Relaxed structures from a DFT study of Sc on B's site in BP (F-43m)

They can include metastable forms and reference structures, such as a clean host or a free molecule. Learned potentials proposed many of the starting structures, and made any amorphous part.

A periodic cell (B26P27Sc), relaxed in r2SCAN with forces of up to 0.33 eV/Å left:
54
Lattice="-6.8043 0 6.8043 0 6.8043 6.8043 -6.8043 6.8043 0" pbc="T T T"
Sc -0.426 0.124 0.522
B -2.325 0.005 2.325
B -6.739 4.488 2.302
P -3.383 3.403 3.365
P -5.641 5.692 3.37
P -7.905 7.932 3.383
B -6.782 2.291 4.493
B -2.253 2.27 4.508
B -9.061 4.538 4.539
B -4.519 4.537 4.507
B -6.781 6.801 4.524
P -5.657 3.404 5.633
P -7.923 5.67 5.65
P -3.392 5.687 5.622
P -10.191 7.933 5.634
P -5.652 7.945 5.644
P -7.912 10.207 5.626
B -4.474 2.317 6.741
B -2.296 4.502 6.714
B -6.782 4.537 6.78
B -9.053 6.811 6.784
B -4.525 6.8 6.781
B -6.792 9.076 6.785
P -7.913 3.398 7.896
P -10.185 5.67 7.904
P -5.656 5.67 7.914
P -7.922 7.942 7.912
P -3.391 7.932 7.9
P -10.197 10.211 7.877
P -5.65 10.209 7.904
P -12.207 8.111 8.061
P -8.359 11.994 8.337
B -9.05 4.533 9.042
B -6.789 6.807 9.05
B -9.047 9.08 9.047
B -4.53 4.539 9.058
B -11.251 6.805 9.099
B -13.567 9.105 9.078
B -4.52 9.071 9.053
P -7.92 5.668 10.172
P -10.167 7.941 10.186
P -5.656 7.937 10.182
P -12.473 10.236 10.203
P -7.898 10.2 10.206
P -10.249 12.485 10.244
B -6.782 4.553 11.331
B -9.085 6.808 11.273
B -11.325 9.079 11.321
B -4.562 6.801 11.363
P -8.041 8.052 12.255
P -10.214 10.227 12.461
P -12.502 12.493 12.477
B -9.078 9.092 13.555
B -11.34 11.356 13.58

A periodic cell (B26P27Sc, charge +2), relaxed in r2SCAN with forces of up to 0.11 eV/Å left:
54
Lattice="-6.8043 0 6.8043 0 6.8043 6.8043 -6.8043 6.8043 0" pbc="T T T"
Sc -6.808 6.817 0.766
P -3.4 3.404 3.333
P -5.699 5.702 3.333
P -7.906 7.911 3.334
B -2.256 2.261 4.446
B -4.546 4.548 4.446
B -6.803 6.807 4.504
P -5.676 3.447 5.6
P -7.933 5.676 5.637
P -3.446 5.681 5.598
P -10.16 7.932 5.598
P -5.673 7.937 5.638
P -7.93 10.167 5.601
B -4.463 2.34 6.616
B -2.341 4.468 6.618
B -6.795 4.553 6.775
B -9.057 6.813 6.775
B -4.548 6.8 6.775
B -6.811 9.061 6.776
P -7.932 3.423 7.893
P -10.186 5.676 7.893
P -5.677 5.681 7.915
P -7.929 7.932 7.915
P -3.418 7.937 7.893
P -5.673 10.189 7.893
P -10.206 10.208 8.015
P -12.025 8.389 8.139
P -8.382 12.028 8.137
B -9.058 4.55 9.046
B -4.546 9.063 9.046
B -6.774 2.334 9.052
B -4.571 4.575 9.096
B -11.281 6.83 9.05
B -6.803 6.807 9.06
B -2.325 6.781 9.052
B -9.035 9.039 9.095
B -6.83 11.281 9.05
P -7.933 5.677 10.187
P -10.166 7.936 10.246
P -5.672 7.937 10.187
P -7.93 10.168 10.247
P -12.481 10.252 10.249
P -10.245 12.482 10.248
B -6.816 4.564 11.347
B -9.052 6.793 11.34
B -4.556 6.82 11.342
B -11.334 9.082 11.34
B -6.79 9.051 11.344
B -9.077 11.335 11.341
P -7.955 7.953 12.453
P -10.206 10.209 12.476
P -12.459 12.468 12.461
B -9.077 9.08 13.584
B -11.333 11.338 13.585

A periodic cell (B26P27Sc, charge -2), relaxed in r2SCAN with forces of up to 0.18 eV/Å left:
54
Lattice="-6.8043 0 6.8043 0 6.8043 6.8043 -6.8043 6.8043 0" pbc="T T T"
Sc -6.175 6.188 0.094
B -2.308 0.034 2.313
B -0.033 2.315 2.315
P -3.421 3.421 3.385
P -5.704 5.703 3.372
P -7.968 7.972 3.398
B -4.479 0.09 4.527
B -9.06 4.541 4.532
B -0.091 4.486 4.535
B -4.563 4.564 4.52
B -6.829 6.83 4.532
B -4.542 9.063 4.533
B -2.298 2.298 4.565
P -5.687 3.422 5.656
P -7.952 5.693 5.66
P -3.421 5.687 5.657
P -10.229 7.979 5.692
P -5.693 7.953 5.659
P -7.978 10.231 5.692
B -4.531 2.341 6.831
B -2.337 4.531 6.83
B -6.821 4.556 6.807
B -9.085 6.834 6.811
B -4.555 6.823 6.807
B -6.835 9.085 6.811
P -7.948 3.402 7.927
P -10.222 5.692 7.891
P -5.687 5.688 7.937
P -7.95 7.952 7.934
P -3.4 7.95 7.925
P -10.236 10.238 7.94
P -5.693 10.222 7.89
P -12.432 8.13 8.041
P -8.118 12.431 8.036
B -9.094 4.549 9.057
B -4.563 4.564 9.096
B -11.349 6.842 9.08
B -6.817 6.817 9.091
B -9.086 9.087 9.072
B -4.548 9.096 9.054
B -6.841 11.348 9.079
P -7.958 5.674 10.199
P -10.203 7.93 10.195
P -5.672 7.959 10.197
P -12.528 10.218 10.22
P -7.926 10.203 10.194
P -10.209 12.527 10.213
B -9.075 6.818 11.337
B -6.817 9.074 11.337
P -11.991 11.995 11.919
P -7.862 7.86 12.45
P -10.137 10.139 12.457
B -9.006 9.01 13.589
B -11.235 11.237 13.585

A periodic cell (B26P27Sc, charge -1, atomic moments summing to 0.5 μB), relaxed in r2SCAN with forces of up to 0.22 eV/Å left:
54
Lattice="-6.8043 0 6.8043 0 6.8043 6.8043 -6.8043 6.8043 0" pbc="T T T"
B -4.515 2.275 2.245
B -2.316 0.035 2.331
B -6.723 4.532 2.304
P -3.379 3.417 3.368
P -5.634 5.712 3.358
P -7.904 7.94 3.366
B -6.778 2.302 4.502
B -2.243 2.275 4.509
B -4.515 4.569 4.505
B -6.775 6.818 4.519
B -4.551 0.006 4.552
B -9.058 4.541 4.551
P -5.643 3.419 5.627
P -7.915 5.683 5.648
P -3.378 5.707 5.621
P -10.189 7.95 5.635
P -5.648 7.955 5.641
P -7.912 10.22 5.629
B -4.492 2.308 6.744
B -2.294 4.528 6.708
B -6.776 4.548 6.776
B -9.05 6.821 6.78
B -4.519 6.813 6.777
B -6.788 9.09 6.783
Sc -7.29 13.445 7.35
P -7.91 3.407 7.898
P -10.185 5.685 7.904
P -5.652 5.679 7.909
P -3.38 7.938 7.904
P -7.92 7.951 7.911
P -10.207 10.204 7.878
P -5.65 10.225 7.908
P -12.309 8.058 7.97
P -8.496 11.879 8.484
B -9.047 4.546 9.039
B -6.783 6.818 9.05
B -6.767 2.293 9.054
B -4.536 4.538 9.058
B -11.275 6.84 9.065
B -9.049 9.079 9.052
P -7.92 5.681 10.175
P -10.172 7.945 10.173
P -5.651 7.952 10.182
P -12.473 10.222 10.184
P -7.898 10.212 10.206
P -10.242 12.484 10.242
B -6.775 4.542 11.314
B -9.064 6.843 11.287
B -11.318 9.086 11.314
P -7.963 8.022 12.33
P -10.199 10.219 12.464
P -12.478 12.474 12.45
B -9.057 9.089 13.562
B -11.325 11.35 13.575

A periodic cell (B26P27Sc, charge +1, atomic moments summing to 0.6 μB), relaxed in r2SCAN:
54
Lattice="-6.8043 0 6.8043 0 6.8043 6.8043 -6.8043 6.8043 0" pbc="T T T"
Sc -6.869 6.837 0.714
P -3.398 3.404 3.347
P -5.683 5.688 3.351
P -7.916 7.924 3.356
B -2.26 2.268 4.475
B -4.538 4.542 4.474
B -6.799 6.805 4.512
P -5.678 3.425 5.607
P -7.935 5.672 5.639
P -3.422 5.686 5.604
P -10.181 7.931 5.608
P -5.667 7.941 5.639
P -7.922 10.189 5.609
B -4.474 2.333 6.656
B -2.318 4.489 6.651
B -6.794 4.545 6.775
B -9.062 6.812 6.776
B -4.539 6.8 6.776
B -6.808 9.067 6.776
P -7.931 3.416 7.895
P -10.19 5.671 7.896
P -5.671 5.677 7.91
P -7.931 7.936 7.91
P -3.411 7.938 7.896
P -10.202 10.213 7.916
P -5.667 10.194 7.896
P -12.051 8.355 8.18
P -8.378 12.025 8.216
B -9.059 4.545 9.048
B -4.541 9.065 9.05
B -6.793 2.331 9.077
B -4.55 4.555 9.064
B -11.282 6.804 9.071
B -6.801 6.807 9.053
B -2.325 6.803 9.082
B -9.055 9.059 9.061
B -6.799 11.281 9.075
P -7.93 5.676 10.183
P -10.169 7.935 10.218
P -5.671 7.935 10.185
P -7.928 10.168 10.223
P -12.478 10.251 10.226
P -10.248 12.482 10.231
B -6.8 4.56 11.339
B -9.06 6.806 11.322
B -4.555 6.808 11.341
B -11.334 9.079 11.329
B -6.801 9.061 11.33
B -9.073 11.337 11.332
P -7.969 7.966 12.415
P -10.206 10.21 12.461
P -12.46 12.468 12.458
B -9.078 9.083 13.576
B -11.329 11.334 13.581

A periodic cell (B26P27Sc, charge +1, atomic moments summing to 0.7 μB), relaxed in r2SCAN with forces of up to 0.12 eV/Å left:
54
Lattice="-6.8043 0 6.8043 0 6.8043 6.8043 -6.8043 6.8043 0" pbc="T T T"
Sc -0.352 0.36 0.631
P -3.395 3.39 3.362
P -5.671 5.668 3.365
P -7.912 7.912 3.385
B -2.261 2.259 4.496
B -4.534 4.529 4.497
B -6.791 6.786 4.522
P -5.675 3.41 5.625
P -3.413 5.671 5.621
P -10.189 7.925 5.63
P -5.67 7.932 5.649
P -7.928 10.187 5.632
P -7.935 5.664 5.651
B -4.48 2.32 6.702
B -2.325 4.475 6.701
B -6.79 4.536 6.781
B -9.064 6.801 6.789
B -4.538 6.788 6.778
B -6.805 9.062 6.789
P -7.918 3.399 7.898
P -10.192 5.66 7.908
P -5.668 5.669 7.92
P -7.934 7.93 7.918
P -3.401 7.914 7.898
P -10.209 10.208 7.932
P -5.663 10.191 7.908
P -12.082 8.256 8.17
P -8.254 12.083 8.159
B -9.061 4.522 9.05
B -4.525 9.057 9.048
B -4.549 4.548 9.079
B -11.281 6.777 9.087
B -6.801 6.801 9.058
B -13.571 9.129 9.104
B -9.059 9.058 9.065
B -6.784 11.277 9.085
B -9.127 13.572 9.105
P -7.933 5.66 10.179
P -10.193 7.927 10.21
P -5.663 7.931 10.182
P -7.926 10.188 10.211
P -12.48 10.257 10.252
P -10.257 12.477 10.252
B -9.094 6.785 11.281
B -11.338 9.075 11.341
B -6.791 9.087 11.288
B -9.075 11.334 11.34
B -6.807 4.577 11.371
B -4.578 6.805 11.37
P -8.047 8.036 12.256
P -10.226 10.224 12.472
P -12.531 12.532 12.539
B -9.083 9.08 13.555
B -11.356 11.355 13.595

A periodic cell (B26P27Sc, charge +1, atomic moments summing to 0.7 μB), relaxed in r2SCAN with forces of up to 0.11 eV/Å left:
54
Lattice="-6.8043 0 6.8043 0 6.8043 6.8043 -6.8043 6.8043 0" pbc="T T T"
Sc -6.595 6.543 0.65
P -3.423 3.434 3.351
P -5.711 5.719 3.37
P -7.943 7.96 3.352
B -2.281 2.296 4.48
B -4.558 4.567 4.483
B -6.831 6.841 4.515
P -5.695 3.446 5.619
P -7.957 5.699 5.641
P -3.437 5.709 5.617
P -10.204 7.961 5.61
P -5.688 7.968 5.64
P -7.942 10.217 5.609
B -4.491 2.354 6.68
B -2.331 4.51 6.673
B -6.817 4.571 6.778
B -9.086 6.841 6.773
B -4.561 6.829 6.779
B -6.832 9.094 6.774
P -7.96 3.444 7.897
P -10.221 5.711 7.893
P -5.691 5.701 7.91
P -7.954 7.962 7.911
P -3.433 7.972 7.898
P -10.216 10.231 7.917
P -5.703 10.229 7.893
P -12.155 8.354 8.145
P -8.389 12.113 8.209
B -9.093 4.574 9.044
B -4.565 9.104 9.045
B -6.833 2.356 9.072
B -4.564 4.576 9.055
B -6.821 6.833 9.051
B -11.305 6.855 9.085
B -2.341 6.855 9.076
B -9.076 9.082 9.069
B -6.846 11.3 9.099
P -7.957 5.702 10.175
P -10.18 7.958 10.235
P -5.692 7.969 10.178
P -7.95 10.176 10.245
P -12.501 10.256 10.202
P -10.245 12.51 10.21
B -6.826 4.554 11.291
B -4.541 6.844 11.293
B -11.355 9.105 11.329
B -9.094 11.362 11.334
B -9.057 6.829 11.351
B -6.82 9.059 11.363
P -12.41 12.427 12.303
P -7.927 7.925 12.511
P -10.211 10.219 12.463
B -9.084 9.092 13.586
B -11.351 11.36 13.559

A periodic cell (B26P27Sc), relaxed in r2SCAN with forces of up to 0.21 eV/Å left:
54
Lattice="-6.8043 0 6.8043 0 6.8043 6.8043 -6.8043 6.8043 0" pbc="T T T"
Sc -6.261 6.321 0.532
B -4.521 2.31 2.212
B -2.31 0.062 2.279
P -3.387 3.44 3.337
P -7.923 7.976 3.347
P -5.665 5.723 3.359
B -4.472 0.047 4.433
B -6.779 2.254 4.535
B -2.251 2.307 4.488
B -9.041 4.56 4.497
B -4.518 4.573 4.478
B -6.795 6.849 4.495
P -5.651 3.437 5.609
P -7.916 5.7 5.619
P -3.382 5.707 5.608
P -10.187 7.973 5.608
P -5.645 7.968 5.619
P -7.917 10.243 5.61
B -4.464 2.357 6.726
B -2.298 4.521 6.726
B -9.048 6.848 6.748
B -6.791 9.103 6.747
B -9.006 2.255 6.754
B -6.779 4.569 6.76
B -4.515 6.832 6.761
P -7.92 3.436 7.88
P -10.182 5.717 7.863
P -5.647 5.699 7.886
P -7.915 7.971 7.885
P -3.382 7.974 7.88
P -10.177 10.235 7.868
P -5.663 10.239 7.863
P -12.25 8.292 8.091
P -8.232 12.311 8.089
B -9.061 4.573 9.017
B -4.515 4.567 9.028
B -6.78 6.836 9.021
B -9.043 9.098 9.035
B -6.812 2.364 9.08
B -11.269 6.878 9.076
B -6.826 11.326 9.077
P -7.919 5.702 10.145
P -5.65 7.974 10.147
P -10.131 7.958 10.203
P -12.469 10.239 10.164
P -7.903 10.185 10.203
P -10.184 12.52 10.165
B -6.796 4.528 11.239
B -9.003 6.833 11.336
B -11.312 9.096 11.301
P -12.282 12.338 12.136
P -10.139 10.193 12.425
P -7.819 7.868 12.509
B -11.276 11.33 13.497

A periodic cell (B26P27Sc, charge -1, atomic moments summing to 0.5 μB), relaxed in r2SCAN with forces of up to 0.23 eV/Å left:
54
Lattice="-6.8043 0 6.8043 0 6.8043 6.8043 -6.8043 6.8043 0" pbc="T T T"
B -2.326 0.062 2.348
B -4.548 2.289 2.281
B -6.766 4.526 2.354
P -3.411 3.429 3.406
P -5.671 5.712 3.4
P -7.933 7.96 3.398
B -2.268 2.29 4.547
B -4.548 4.574 4.548
B -4.546 9.094 4.548
B -4.551 0.024 4.56
B -6.812 2.296 4.558
B -9.087 4.552 4.591
B -6.81 6.829 4.553
P -5.677 3.426 5.67
P -7.947 5.694 5.687
P -3.412 5.71 5.662
P -10.217 7.964 5.67
P -5.679 7.963 5.679
P -7.939 10.233 5.667
B -2.321 4.532 6.749
B -9.089 2.296 6.799
B -4.53 2.309 6.785
B -11.347 4.553 6.803
B -6.81 4.559 6.817
B -9.084 6.832 6.818
B -4.547 6.824 6.817
B -6.819 9.099 6.819
Sc -7.217 13.282 7.35
P -7.945 3.418 7.939
P -10.218 5.696 7.942
P -5.684 5.691 7.947
P -7.952 7.96 7.947
P -3.409 7.958 7.941
P -10.242 10.207 7.919
P -5.685 10.237 7.945
P -12.371 8.067 8.001
P -8.551 11.89 8.542
B -6.799 2.312 9.095
B -9.079 4.559 9.078
B -4.565 4.552 9.092
B -11.321 6.845 9.098
B -6.814 6.83 9.09
B -9.086 9.082 9.093
P -7.951 5.692 10.213
P -10.209 7.95 10.212
P -5.679 7.965 10.219
P -12.499 10.232 10.213
P -7.937 10.203 10.257
P -10.251 12.499 10.261
B -6.799 4.545 11.338
B -9.095 6.848 11.335
P -7.987 8.005 12.408
P -12.449 12.459 12.419
P -10.224 10.225 12.5

A periodic cell (B26P27Sc, charge -2), relaxed in r2SCAN with forces of up to 0.19 eV/Å left:
54
Lattice="-6.8043 0 6.8043 0 6.8043 6.8043 -6.8043 6.8043 0" pbc="T T T"
Sc -6.118 6.191 0.49
B -4.52 2.323 2.208
B -2.306 0.061 2.284
P -3.393 3.447 3.329
P -5.683 5.732 3.338
P -7.939 7.991 3.353
B -4.46 0.068 4.445
B -6.778 2.258 4.528
B -2.267 2.316 4.509
B -9.043 4.561 4.501
B -4.53 4.587 4.469
B -6.803 6.858 4.498
P -5.659 3.443 5.608
P -7.919 5.713 5.62
P -3.387 5.712 5.611
P -10.192 7.987 5.619
P -5.662 7.973 5.62
P -7.931 10.247 5.623
B -8.99 2.24 6.751
B -4.484 2.362 6.755
B -2.306 4.536 6.756
B -6.786 4.58 6.767
B -4.526 6.841 6.766
B -9.056 6.853 6.76
B -6.801 9.108 6.762
P -10.176 5.726 7.848
P -5.678 10.233 7.848
P -7.923 3.435 7.881
P -5.657 5.708 7.889
P -7.916 7.972 7.884
P -3.379 7.979 7.881
P -10.19 10.242 7.887
P -12.317 8.244 8.07
P -8.174 12.379 8.059
B -9.072 4.572 9.017
B -4.528 4.58 9.049
B -6.783 6.839 9.038
B -9.046 9.096 9.039
B -6.813 2.361 9.088
B -11.262 6.886 9.081
B -6.836 11.326 9.083
P -7.92 5.699 10.141
P -5.647 7.978 10.139
P -10.134 7.953 10.194
P -12.492 10.237 10.171
P -7.899 10.19 10.191
P -10.181 12.539 10.168
B -6.816 4.519 11.258
B -9.006 6.831 11.333
B -11.315 9.097 11.306
P -12.211 12.266 12.063
P -10.128 10.183 12.419
P -7.796 7.851 12.497
B -11.247 11.303 13.502

A periodic cell (B26P27Sc, charge +1, atomic moments summing to 0.7 μB), relaxed in r2SCAN with forces of up to 0.18 eV/Å left:
54
Lattice="-6.8043 0 6.8043 0 6.8043 6.8043 -6.8043 6.8043 0" pbc="T T T"
Sc -6.433 6.473 0.596
B -2.296 0.051 2.247
P -3.378 3.435 3.326
P -5.667 5.719 3.348
P -7.902 7.96 3.33
B -4.484 0.041 4.447
B -6.771 2.251 4.532
B -2.237 2.296 4.459
B -9.046 4.556 4.501
B -4.513 4.567 4.459
B -6.787 6.842 4.491
P -5.65 3.444 5.597
P -7.912 5.697 5.615
P -3.39 5.705 5.596
P -10.162 7.961 5.587
P -5.642 7.968 5.615
P -7.902 10.22 5.588
B -4.45 2.35 6.665
B -2.292 4.506 6.665
B -9.04 6.843 6.746
B -6.788 9.094 6.746
B -9.027 2.277 6.757
B -6.772 4.572 6.753
B -4.515 6.828 6.753
P -7.914 3.442 7.872
P -10.176 5.714 7.864
P -5.643 5.7 7.884
P -7.908 7.962 7.886
P -3.387 7.971 7.872
P -10.172 10.226 7.896
P -5.66 10.229 7.865
P -12.127 8.352 8.125
P -8.304 12.172 8.139
B -6.794 2.355 9.049
B -9.05 4.573 9.016
B -4.517 4.573 9.03
B -6.775 6.83 9.023
B -9.029 9.082 9.044
B -4.518 9.106 9.017
B -11.255 6.862 9.067
B -6.81 11.304 9.07
P -7.913 5.7 10.148
P -5.646 7.968 10.148
P -10.127 7.958 10.216
P -12.455 10.248 10.175
P -7.904 10.178 10.218
P -10.191 12.51 10.176
B -6.785 4.544 11.254
B -9.003 6.825 11.333
B -11.307 9.103 11.304
P -12.339 12.402 12.229
P -10.157 10.211 12.438
P -7.857 7.906 12.499
B -11.301 11.355 13.523

A periodic cell (B26P27Sc), relaxed in r2SCAN with forces of up to 0.25 eV/Å left:
54
Lattice="-6.8043 0 6.8043 0 6.8043 6.8043 -6.8043 6.8043 0" pbc="T T T"
Sc -7.193 6.792 0.577
B -2.32 0.021 2.318
B -6.74 4.503 2.29
P -3.382 3.41 3.362
P -5.642 5.701 3.363
P -7.905 7.941 3.375
B -6.788 2.285 4.505
B -2.253 2.276 4.503
B -9.06 4.54 4.542
B -4.519 4.544 4.502
B -6.781 6.809 4.518
P -5.657 3.41 5.626
P -7.921 5.676 5.647
P -3.391 5.697 5.616
P -10.19 7.94 5.629
P -5.652 7.95 5.642
P -7.909 10.213 5.622
B -4.477 2.321 6.726
B -2.288 4.518 6.7
B -6.781 4.542 6.777
B -9.053 6.816 6.78
B -4.523 6.805 6.779
B -6.792 9.081 6.782
P -7.915 3.405 7.895
P -10.184 5.677 7.903
P -5.657 5.675 7.911
P -7.922 7.944 7.91
P -3.391 7.939 7.9
P -10.199 10.211 7.876
P -5.65 10.212 7.902
P -12.221 8.129 8.035
P -8.449 11.927 8.408
B -9.048 4.542 9.041
B -9.05 9.076 9.047
B -6.767 2.306 9.067
B -4.534 4.541 9.055
B -11.264 6.819 9.079
B -6.788 6.811 9.051
B -4.523 9.074 9.055
P -7.921 5.676 10.176
P -10.17 7.944 10.181
P -5.657 7.941 10.186
P -12.471 10.236 10.196
P -7.905 10.198 10.206
P -10.247 12.485 10.241
B -6.78 4.55 11.324
B -9.077 6.823 11.283
B -11.324 9.082 11.317
B -4.559 6.803 11.361
P -8.003 8.019 12.317
P -10.207 10.223 12.458
P -12.489 12.48 12.472
B -9.072 9.091 13.562
B -11.328 11.349 13.58

A periodic cell (B63P64Sc), relaxed in r2SCAN:
128
Lattice="-9.0723 0 9.0723 0 9.0723 9.0723 -9.0723 9.0723 0" pbc="T T T"
B -2.231 2.231 0.012
Sc -8.56 8.542 0.513
B -2.35 0.019 2.345
B -0.013 2.351 2.343
B -6.808 4.545 2.264
B -2.271 4.543 2.271
B -4.546 6.809 2.264
P -3.405 3.406 3.401
P -5.676 5.678 3.396
P -7.957 7.962 3.406
P -10.211 10.215 3.41
B -2.272 2.271 4.542
B -4.539 4.538 4.533
B -6.808 6.808 4.527
B -2.271 6.801 4.53
B -13.606 9.071 4.538
B -9.082 9.082 4.547
B -9.072 13.603 4.539
B -11.341 6.795 4.55
B -4.51 9.074 4.563
B -6.796 11.342 4.551
P -5.671 3.406 5.667
P -7.941 5.673 5.668
P -3.405 5.673 5.668
P -10.208 7.937 5.677
P -5.67 7.943 5.669
P -12.473 10.207 5.671
P -7.935 10.21 5.677
P -10.205 12.474 5.671
B -6.728 0.019 6.721
B -0.018 6.726 6.718
B -9.061 2.231 6.842
B -4.53 2.271 6.8
B -11.326 4.515 6.819
B -6.802 4.543 6.801
B -2.272 4.529 6.8
B -13.594 6.795 6.803
B -9.07 6.803 6.808
B -4.543 6.801 6.802
B -11.338 9.072 6.806
B -6.803 9.069 6.809
B -2.231 9.062 6.842
B -9.074 11.336 6.806
B -4.514 11.325 6.819
B -6.797 13.593 6.803
P -7.931 3.412 7.936
P -10.201 5.668 7.944
P -5.669 5.67 7.94
P -12.468 7.937 7.936
P -7.936 7.937 7.942
P -3.409 7.934 7.936
P -14.734 10.215 7.933
P -10.204 10.205 7.94
P -5.665 10.203 7.944
P -12.474 12.475 7.939
P -7.935 12.468 7.936
P -10.212 14.735 7.932
B -6.729 2.351 9.058
B -9.066 4.535 9.079
B -2.354 6.725 9.053
B -11.337 6.803 9.075
B -6.802 6.801 9.075
B -13.598 9.082 9.062
B -9.07 9.068 9.075
B -4.535 9.065 9.08
B -11.338 11.336 9.071
B -6.804 11.335 9.075
B -13.606 13.603 9.073
B -9.083 13.596 9.062
B -4.511 13.581 9.072
P -10.209 3.412 10.214
P -12.476 5.673 10.204
P -7.934 5.671 10.211
P -10.203 7.937 10.209
P -5.67 7.935 10.211
P -14.738 7.962 10.187
P -12.468 10.21 10.21
P -7.936 10.204 10.209
P -3.409 10.212 10.213
P -14.701 12.508 10.206
P -10.209 12.468 10.209
P -5.671 12.477 10.204
P -12.508 14.7 10.202
P -7.959 14.738 10.185
P -16.816 10.536 10.4
P -10.544 16.81 10.407
B -9.069 6.8 11.343
B -11.336 9.069 11.342
B -6.802 9.067 11.342
B -13.594 11.342 11.349
B -9.07 11.335 11.341
B -4.544 11.343 11.343
B -15.87 13.61 11.347
B -11.342 13.593 11.348
B -13.61 15.869 11.346
B -15.835 9.13 11.382
B -9.123 15.834 11.382
P -10.204 5.671 12.476
P -12.476 7.943 12.475
P -7.934 7.935 12.474
P -14.705 10.212 12.512
P -10.201 10.203 12.479
P -5.67 10.205 12.475
P -17.012 12.508 12.515
P -12.461 12.464 12.493
P -7.941 12.477 12.473
P -14.737 14.739 12.48
P -10.208 14.706 12.512
P -12.507 17.014 12.516
B -9.065 9.065 13.609
B -11.326 11.325 13.631
B -6.802 11.343 13.601
B -13.6 13.6 13.617
B -9.073 13.581 13.634
B -15.871 15.868 13.606
P -10.208 7.934 14.735
P -7.931 10.212 14.735
P -17.014 14.7 14.708
P -14.701 17.013 14.71
P -12.443 10.187 14.775
P -10.186 12.445 14.775
P -14.724 12.464 14.755
P -12.461 14.727 14.755
P -16.811 16.811 16.673
P -12.442 12.445 17.031
P -14.704 14.705 17.009
P -10.122 10.128 17.096
B -15.835 15.834 18.094

A periodic cell (B63P64Sc, charge +2), relaxed in r2SCAN with forces of up to 0.22 eV/Å left:
128
Lattice="-9.0723 0 9.0723 0 9.0723 9.0723 -9.0723 9.0723 0" pbc="T T T"
B -2.284 2.289 0.005
B -4.536 4.537 0.013
B -6.788 6.79 0.006
Sc -9.031 9.016 0.685
B -4.545 2.267 2.279
B -6.808 4.53 2.279
B -2.265 4.545 2.28
B -4.528 6.807 2.28
P -3.403 3.405 3.397
P -5.667 5.67 3.397
P -7.955 7.957 3.414
P -10.185 10.192 3.406
B -4.545 0.009 4.548
B -6.807 2.267 4.546
B -2.265 2.271 4.521
B -4.536 4.535 4.536
B -6.801 6.802 4.525
B -2.267 6.805 4.547
B -9.067 4.518 4.558
B -11.345 6.797 4.564
B -9.071 9.075 4.555
B -4.517 9.07 4.564
B -6.797 11.349 4.559
B -9.075 13.625 4.561
P -5.668 3.404 5.668
P -7.943 5.679 5.663
P -3.405 5.668 5.67
P -10.208 7.938 5.688
P -5.676 7.945 5.667
P -12.463 10.205 5.661
P -7.933 10.213 5.687
P -10.203 12.47 5.669
B -6.78 0.011 6.786
B -9.068 2.277 6.812
B -4.519 2.269 6.785
B -11.337 4.534 6.823
B -6.804 4.549 6.791
B -2.274 4.522 6.794
B -13.612 6.806 6.823
B -9.067 6.807 6.81
B -4.548 6.802 6.794
B -0.007 6.794 6.802
B -11.338 9.077 6.81
B -6.806 9.069 6.812
B -2.269 9.071 6.817
B -9.076 11.34 6.811
B -4.532 11.339 6.823
B -6.804 13.613 6.821
P -7.938 3.434 7.923
P -10.204 5.678 7.944
P -5.681 5.679 7.931
P -12.47 7.943 7.944
P -7.941 7.942 7.947
P -3.433 7.939 7.928
P -14.711 10.211 7.918
P -10.204 10.206 7.947
P -5.677 10.208 7.945
P -12.471 12.465 7.932
P -7.939 12.471 7.945
P -10.214 14.713 7.93
B -6.704 2.365 8.985
B -4.538 4.537 9.034
B -2.368 6.711 9.003
B -9.065 4.549 9.078
B -11.337 6.809 9.079
B -6.807 6.805 9.077
B -13.598 9.081 9.075
B -9.074 9.072 9.082
B -4.549 9.067 9.079
B -11.34 11.339 9.077
B -6.809 11.338 9.082
B -9.081 13.599 9.077
P -10.207 3.423 10.204
P -12.47 5.676 10.21
P -7.938 5.682 10.215
P -14.725 7.942 10.207
P -10.205 7.94 10.216
P -5.684 7.94 10.215
P -12.464 10.206 10.215
P -7.941 10.207 10.215
P -3.424 10.213 10.203
P -14.695 12.522 10.225
P -10.208 12.464 10.214
P -5.675 12.474 10.209
P -12.543 14.677 10.232
P -7.943 14.726 10.206
P -16.605 10.62 10.46
P -10.635 16.596 10.483
B -9.049 2.331 11.366
B -6.804 4.553 11.352
B -9.073 6.808 11.352
B -4.561 6.798 11.351
B -15.816 9.091 11.371
B -11.338 9.071 11.353
B -6.81 9.072 11.351
B -2.309 9.072 11.358
B -13.59 11.34 11.351
B -9.075 11.337 11.352
B -11.347 13.587 11.354
B -9.089 15.829 11.372
P -10.205 5.678 12.487
P -12.47 7.941 12.488
P -7.942 7.942 12.486
P -14.7 10.217 12.529
P -10.206 10.204 12.487
P -5.678 10.206 12.483
P -17 12.524 12.535
P -12.471 12.463 12.503
P -7.94 12.469 12.485
P -14.756 14.746 12.504
P -10.227 14.695 12.532
P -12.517 16.987 12.524
B -6.815 6.81 13.626
B -9.073 9.072 13.622
B -11.334 11.33 13.633
B -13.607 13.61 13.622
P -14.736 17.006 14.747
P -10.209 7.941 14.756
P -12.473 10.2 14.766
P -7.941 10.209 14.753
P -14.737 12.48 14.768
P -10.205 12.473 14.76
P -17.017 14.742 14.762
P -12.481 14.737 14.772
P -16.94 16.959 16.947
P -10.24 10.251 17.001
P -12.485 12.487 17.03
P -14.734 14.731 17.035
